At the GFN1-xTB (tight binding) level, cubic MgZnGa4O8 [F-43m] (-1.2% biaxial strain parallel to (110)) shows a mean atomic volume of 11 Å³/atom.
At the PET-OMAD-S (machine-learned potential) level, orthorhombic InAlAsP [Pmm2] (+1% [100] uniaxial strain) shows an energy difference ΔE with respect to the unstrained lattice of 0.613 meV per atom and a uniaxial stress (tension positive) of 0.839 GPa.
At the PBE+D3 level, antifluorite Mg2Sn shows a density of electronic states g(E) within roughly 0.2 eV on either side of the Fermi level of 0.081 states/eV per atom.
According to HSE06, monoclinic In2Ga3Al3N8 [Pm] has a computed E_g of 2.3 eV.
At the PET-MAD-S 1.6 (machine-learned potential) level, Hg3SSeTe [P3m1] shows a shear modulus (VRH average) of 13.04 GPa, a VRH Young's modulus of 35.60 GPa, an elastic stiffness constant C11 of 65.88 GPa, an elastic stiffness constant C12 of 33.61 GPa, an elastic stiffness constant C13 of 30.64 GPa and an elastic stiffness constant C33 of 75.90 GPa.
According to PBE, orthorhombic Cs2MnS2 [Ibam] has a formation energy per atom of -1.0 eV atom⁻¹.
At the PET-OMAD-S (machine-learned potential) level, rhombohedral ZnSiSb2 [R3m] (remark: without LO-TO splitting) shows an ω_max(Γ) of 359 cm^-1.
According to LDA, cubic ReFe3N [Pm-3m] has a computed E_g of 0.0 eV.
At the PBE level, PbFCl-type SrFBr shows a mean atomic volume of 23 Å³/atom.
According to PET-OMat-S (machine-learned potential), orthorhombic BaCuF4 [Cmc21] (-2% [100] uniaxial strain) has a mean atomic volume of 15 Å³/atom. As measured, unstrained BaCuF4 (Cmc21) has a volume of 14.46 Å³/atom (diffraction).
According to PBEsol, tetragonal Zn4SeTe3 [P-4m2] has an elastic stiffness constant C13 of 42.87 GPa, an elastic stiffness constant C33 of 73.12 GPa, an elastic stiffness constant C44 of 32.98 GPa, a Poisson's ratio from the Hill-averaged bulk and shear moduli of 0.300, a longitudinal sound velocity v_l (polycrystalline) of 3.909 km/s and a S-wave velocity of the polycrystalline material of 2.091 km/s.
At the PBEsol level, GeSnO4 [F-43m] shows a volumetric mass density of 2.872 g/cm3, an average nearest-neighbor distance of 1.755 Å, a unit-cell parameter a of 8.390 Å and a ⟨d_NN⟩ (Sn site, 4-fold coordination) of 1.909 Å.
According to LDA, rhombohedral K3NaMnCl6 [R-3c] (ferromagnetic (0001) planes stacked antiferromagnetically) has a computed E_g of 1.8 eV.
According to SCAN, trigonal WMoN2 [P3m1] has a density of electronic states g(E) within roughly 0.4 eV on either side of the Fermi level of 0.438 states/eV per atom.
According to SevenNet-0 (machine-learned potential), hexagonal BaAlBO3F2 [P-62c] has a mean atomic volume of 13 Å³/atom. Experimentally, BaAlBO3F2 (P63/m) has a volume of 12.12 Å³/atom (diffraction).
According to rev-vdW-DF2, trigonal SnReSe4 [P3m1] has a unit-cell parameter a of 3.691 Å, a lattice parameter c of 11.97 Å, a volumetric mass density of 7.299 g/cm3, an average nearest-neighbor distance of 2.631 Å, a min. Sn–1NN distance of 2.697 Å and a maximum first-shell bond length around tin of 2.703 Å.
At the optB88-vdW level, W2MoVS8 [Pmm2] (-2% biaxial strain in the (010) plane) shows a density of electronic states g(E) within roughly 0.4 eV on either side of the Fermi level of 0.243 states/eV per atom.
According to PBE, tetragonal SnSi3 [P-4m2] (+1.5% biaxial strain parallel to (001)) has a mean atomic volume of 24 Å³/atom.
At the PET-OMAD-S (machine-learned potential) level, trigonal In5AlP5As [P3m1] (+0.8% [1-100] uniaxial strain) shows an energy difference ΔE with respect to the unstrained lattice of 0.437 meV per atom and a uniaxial stress (tension positive) of 0.684 GPa.
At the PET-OMat-S (machine-learned potential) level, rhombohedral Sn3Ge4Si3 [R3m] (+1.8% [1-100]/[0001] shear strain) shows an energy difference ΔE with respect to the unstrained lattice of 0.832 meV per atom and a shear stress of 0.561 GPa.
According to GW (G0W0@PBE), zinc-blende GaSb [F-43m] (-1.6% uniaxial strain along [001]) has a computed E_g (direct) of 0.982 eV. As measured, unstrained GaSb (zincblende, F-43m) has a band gap of 0.75 eV (300 K, direct).
According to r²SCAN+D3(BJ), hexagonal Al2SeS [P-6m2] (P-6m2 ordering, 33% unlike pairs) has a unit-cell parameter a of 3.647 Å, a lattice parameter c of 16.12 Å, a volumetric mass density of 2.951 g/cm3 and an average nearest-neighbor distance of 2.373 Å.
At the SevenNet-l3i5+D3(BJ) (machine-learned potential) level, trigonal YLuO3 [P3m1] shows a mean atomic volume of 13 Å³/atom.
According to Stillinger-Weber (force field), tetragonal Cd5Se2Te3 [I-4m2] has a mean atomic volume of 31 Å³/atom.
At the PBE level, ZrTi3O8 [Cm] (-3% biaxial strain in the (100) plane, other dimensions held) shows an average nearest-neighbor distance of 1.862 Å, a min. O–1NN distance of 1.737 Å and a maximum first-shell bond length around oxygen of 2.157 Å.
At the revTPSS level, orthorhombic Pb2WO5 [Pnma] (remark: doubtful) shows a reciprocal of the direction-averaged inverse hole effective mass of 2.382 m₀.
According to PET-OMAD-S (machine-learned potential), a sheet of NbWMo2S5Se3 (-2% biaxial strain in its plane) has an energy difference ΔE with respect to the unstrained lattice of 10.91 meV per atom and an average in-plane stress (tensile positive) of -2.993 N/m.
According to r2SCAN, hexagonal Sm [P63/mmc] has a lowest optical phonon frequency at Γ (imaginary shown as negative) of 56.23 cm^-1.
At the HSE06@PBE level, orthorhombic Ga3AlSb4 [Pmm2] (-0.75% [010] uniaxial strain) shows a computed E_g of 0.9 eV.
According to PET-MAD-S 1.6 (machine-learned potential), trigonal Mo2Co2NiSi4 [P3m1] (+3% (0001) biaxial strain, out-of-plane dimension fixed) has an energy difference ΔE with respect to the unstrained lattice of 31.24 meV per atom and a direction-averaged in-plane stress σ_ip (positive for tension) of 11.55 GPa.
According to PBEsol, ZrSi2N4 [R3m] (+2.4% biaxial strain in the (0001) plane) (remark: doubtful) has a lattice parameter c of 14.63 Å, a min. N–1NN distance of 1.764 Å and an ε_⊥ (normal to the (0001) plane) of -4.661 %.
According to r2SCAN, cubic In [Fm-3m] has a density of electronic states g(E) within roughly 0.2 eV on either side of the Fermi level of 0.442 states/eV per atom and an average electron speed at the Fermi level of 15.02 10⁵ m/s.